Compound & Space group & Functional & Result & lab value \\
\hline
demicheleite-(I) (BiSI) & - & PBEsol+D3(BJ) & computed band gap 1.64 eV & band gap = 1.5 eV (powder, room-temperature diffuse reflectance) \\
tetragonal BiOBr & P4/nmm & r2SCAN+rVV10 & conduction-band effective mass 0.37 m_e & - \\